DFT results

Formula	Space group	Case	expt.	Method	Remark	Theoretical VBM–CBM gap [eV]
chromium(II) diphosphate	C2/m	-	-	evGW@r2SCAN	not the ground state	6.10
cadmium thioaluminate	R-3m	on the lattice of MgAl2S4	unstrained CdAl2S4 (I-4): band gap = 3.82 eV (single crystal, 295 K, transmittance and reflectance)	DD-r2SCANH	-	2.97
GaTi₂N	R3m	-	-	MVS	-	0.00
CuScS2	I-42d	on the lattice of CuInS2	unstrained CuScS2 (P3m1): band gap = 2.05 eV (powder, diffuse reflection spectroscopy)	HSE12s	-	2.46
BeLi₂SiTe₄	I-4	-	-	HISS	-	2.51
AgBaSbSe₃	P2₁/m	-	-	MGGAC	-	1.18
SnSi7	Cmm2	-	-	HSE06 hybrid DFT	-	0.64
Ti4CuAgAl6	C2/m	-	-	DFT-LDA	-	0.00
Zr2Ir	I4/mcm	+4.5% shear strain between [100] and [001]	unstrained Zr2Ir (I4/mcm): band gap = 0 eV (a metal, no gap)	DFT (PBEsol)	-	0.00
RuB2	Pmmn	+1% biaxial strain in the (100) plane, other dimensions held	unstrained RuB2 (Pmmn): band gap = 0 eV (a metal, no gap)	DFT (PBEsol)	-	0.00
NiAs-type magnesium selenide	-	+1.5% biaxial strain in the (0001) plane	unstrained MgSe (zincblende, F-43m): band gap = 4.0 eV	HSE12	-	3.56
Hf₂N₂S	Immm	-	-	HSE06 hybrid DFT	-	3.24